Computed values

At the hybrid DFT (HSE06) level, a sulfur-on-nitrogen substitution (SN) (site 2 of 2) in anti-bixbyite Zn3N2 (1 in every 16 substituted) shows a calculated largest energy gap near the Fermi level of 0.754 eV and a calculated electronic gap between occupied and empty levels of 0.000 eV. Experiment gives Zn3N2 (cubic, Ia-3) a band gap of 1.23 eV (film).

According to hybrid DFT (HSE06), a neutral Sn-on-Si antisite (site 2 of 9) in SnGe6Si9 [Pm] (32-atom cell) has a calculated largest energy gap near the Fermi level of 0.604 eV and a calculated electronic gap between occupied and empty levels of 0.604 eV.

According to HSE06+D3(BJ), a neutral bismuth-on-indium antisite (BiIn) (site 1 of 3) in BiIn3Sb2Te9 [P1, triclinic] (supercell of 30 atoms) has a calculated largest energy gap near the Fermi level of 0.410 eV and a calculated electronic gap between occupied and empty levels of 0.410 eV.

At the DFT (r2SCAN) level, a nitrogen-on-oxygen substitution (NO) (site 1 of 4) in KLiCd3O4 [Cm, monoclinic] (1 in every 12 substituted) shows a calculated largest energy gap near the Fermi level of 0.836 eV and a calculated electronic gap between occupied and empty levels of 0.836 eV.

At the hybrid DFT (HSE06) level, Al4CO4 [Cmc2_1, orthorhombic] shows a calculated largest energy gap near the Fermi level of 5.185 eV and a calculated electronic gap between occupied and empty levels of 5.185 eV.

According to hybrid DFT (HSE06), stannite Cu2CdSnSe4 [I-42m, tetragonal] (remark: doubtful) has a calculated largest energy gap near the Fermi level of 0.609 eV. In the lab, it shows a band gap of 0.96 eV.

At the hybrid DFT (HSE06) level, a bromine-on-sulfur substitution (BrS) (site 2 of 3) in Pb2SSe [Pm, monoclinic] (1 in every 6 substituted) shows a calculated largest energy gap near the Fermi level of 0.743 eV and a calculated electronic gap between occupied and empty levels of 0.000 eV. As measured, undoped PbS0.5Se0.5 (alloy, Fm-3m) has a band gap of 0.33 eV (300 K).

According to hybrid DFT (HSE06), a neutral arsenic-on-aluminum antisite (AsAl) (next to 2 As and 2 P) in In4Al4P3As5 [Cm, monoclinic] (supercell of 32 atoms) has a calculated largest energy gap near the Fermi level of 0.782 eV and a calculated electronic gap between occupied and empty levels of 0.782 eV.

According to hybrid DFT (HSE06), a neutral Ca-on-Mo antisite (site 1 of 2) in CaMo6Te6 [P-6] (26-atom cell) has a calculated largest energy gap near the Fermi level of 0.754 eV and a calculated electronic gap between occupied and empty levels of 0.754 eV.

According to MN15, LiHSe [Cc] has a calculated largest energy gap near the Fermi level of 5.026 eV and a calculated electronic gap between occupied and empty levels of 5.026 eV.

According to hybrid DFT (HSE06), a chlorine-on-tellurium substitution (ClTe) (site 1 of 6) in MgCd4HgTe6 [Cm, monoclinic] (1 in every 18 substituted) has a calculated largest energy gap near the Fermi level of 1.252 eV and a calculated electronic gap between occupied and empty levels of 0.000 eV.

At the hybrid DFT (HSE06) level, the neutral phosphorus vacancy (VP) (site 3 of 6) in InAlP2 [Pmm2, orthorhombic] (supercell of 24 atoms) shows a calculated largest energy gap near the Fermi level of 0.977 eV and a calculated electronic gap between occupied and empty levels of 0.000 eV. Measurements on Al0.5In0.5P (alloy, F-43m) find a smallest direct gap of 2.61 eV (film, 6e+17 carriers per cm³, p-type cladding layer in laser structure, photoreflectance).

At the hybrid DFT (HSE06) level, Mg2CdZn4O7 [R3m, rhombohedral] shows a calculated largest energy gap near the Fermi level of 2.078 eV and a calculated electronic gap between occupied and empty levels of 2.078 eV.

According to r²SCAN+SOC, In5AlP5As [Cm] has a calculated largest energy gap near the Fermi level of 1.154 eV and a calculated electronic gap between occupied and empty levels of 1.154 eV.

According to sX-LDA, a hydrogen-on-oxygen substitution (HO) (site 2 of 5) in coesite (SiO2) (1 in every 16 substituted) has a calculated largest energy gap near the Fermi level of 4.045 eV, a calculated electronic gap between occupied and empty levels of 1.884 eV, a net spin magnetic moment per cell of 1 Bohr magnetons and a largest atomic spin magnetic moment of 0.237 Bohr magnetons. In experiments on undoped SiO2 (amorphous), the band gap is 8.9 eV (approximate).

At the revPBE0 level, Cd8S6SeTe [R3m, rhombohedral] shows a calculated largest energy gap near the Fermi level of 1.380 eV and a calculated electronic gap between occupied and empty levels of 1.380 eV.

According to hybrid DFT (HSE06), the neutral gallium vacancy (VGa) (next to 3 P and 1 Sb) in InGaPSb [Cm, monoclinic] (supercell of 36 atoms) has a calculated largest energy gap near the Fermi level of 0.646 eV and a calculated electronic gap between occupied and empty levels of 0.000 eV.

At the rev-vdW-DF2 level, InSeS [P2_1/c, monoclinic] shows a calculated largest energy gap near the Fermi level of 1.202 eV and a calculated electronic gap between occupied and empty levels of 1.202 eV.

According to hybrid DFT (HSE06), a titanium-on-zinc substitution (TiZn) in spinel ZnGa2O4 [Fd-3m, cubic] (12.5% Ti substitution) (remark: doubtful: the moment doesn't fit the electron count, so bands are partly filled on this k-mesh) has a calculated largest energy gap near the Fermi level of 4.345 eV, a calculated electronic gap between occupied and empty levels of 0.000 eV, a net spin magnetic moment per cell of 1.75 Bohr magnetons and a largest atomic spin magnetic moment of 1.487 Bohr magnetons.

According to hybrid DFT (HSE06), Cs2AuSb [Cmcm, orthorhombic] has a calculated largest energy gap near the Fermi level of 1.714 eV and a calculated electronic gap between occupied and empty levels of 1.714 eV.

At the WC level, Sn2SiGeO8 [C2, monoclinic] shows a calculated largest energy gap near the Fermi level of 2.726 eV and a calculated electronic gap between occupied and empty levels of 2.726 eV.

According to r²SCANh, MgSiO3 ilmenite has a calculated largest energy gap near the Fermi level of 8.027 eV and a calculated electronic gap between occupied and empty levels of 8.027 eV. When MgSiO3 (enstatite, Pbca) is measured, the band gap is 8.8 eV (300 K, normal-incidence specular reflectance).

At the hybrid DFT (HSE06) level, a neutral S-on-Se antisite in Ag2HgGeS2Se2 [C2] (32-atom cell) shows a calculated largest energy gap near the Fermi level of 0.911 eV and a calculated electronic gap between occupied and empty levels of 0.911 eV.

At the B1WC level, 4H-GeC shows a calculated largest energy gap near the Fermi level of 3.082 eV and a calculated electronic gap between occupied and empty levels of 3.082 eV.

According to DFT (LDA), a selenium-on-tellurium substitution (SeTe) (6-fold site) in BaAgBiTe3 [P2_1/m, monoclinic] (16.7% Se substitution) has a calculated largest energy gap near the Fermi level of 0.832 eV and a calculated electronic gap between occupied and empty levels of 0.832 eV.

According to DD-r²SCANH, a tellurium-on-chlorine substitution (TeCl) (next to 6 Cs) in Cs3Ag2Cl3Br2 [Fmmm, orthorhombic] (1 in every 9 substituted) (remark: doubtful: the run may have ended in a false, metastable or unconverged electronic or spin state) has a calculated largest energy gap near the Fermi level of 2.276 eV and a calculated electronic gap between occupied and empty levels of 0.000 eV.

At the DFT (r2SCAN) level, CrFCl2 [Immm, orthorhombic] shows a calculated largest energy gap near the Fermi level of 2.291 eV and a calculated electronic gap between occupied and empty levels of 2.291 eV.

At the DFT (PBEsol) level, a thallium-on-lead substitution (TlPb) in a sheet of PbZnSeTe (1 in every 9 substituted) shows a calculated largest energy gap near the Fermi level of 1.103 eV and a calculated electronic gap between occupied and empty levels of 0.000 eV.

At the DFT (r2SCAN) level, the neutral silver vacancy (VAg) in YAgS2 [C2/m, monoclinic] (supercell of 32 atoms) shows a calculated largest energy gap near the Fermi level of 2.459 eV and a calculated electronic gap between occupied and empty levels of 0.000 eV.

According to hybrid DFT (HSE06), Mg2InVO6 [R3, rhombohedral] has a calculated largest energy gap near the Fermi level of 3.242 eV and a calculated electronic gap between occupied and empty levels of 3.242 eV.

According to hybrid DFT (HSE06), N substituting for P (next to 3 Al and 1 In) in InAl3PAs3 [P3m1] (1 in 6) has a calculated largest energy gap near the Fermi level of 0.764 eV and a calculated electronic gap between occupied and empty levels of 0.764 eV.

At the HSE12 level, a gallium-on-cadmium substitution (GaCd) in Cs2CdS2 [Ibam, orthorhombic] (1 in every 6 substituted) shows a calculated largest energy gap near the Fermi level of 2.567 eV, a calculated electronic gap between occupied and empty levels of 0.715 eV, a net spin magnetic moment per cell of 1 Bohr magnetons and a largest atomic spin magnetic moment of 0.240 Bohr magnetons.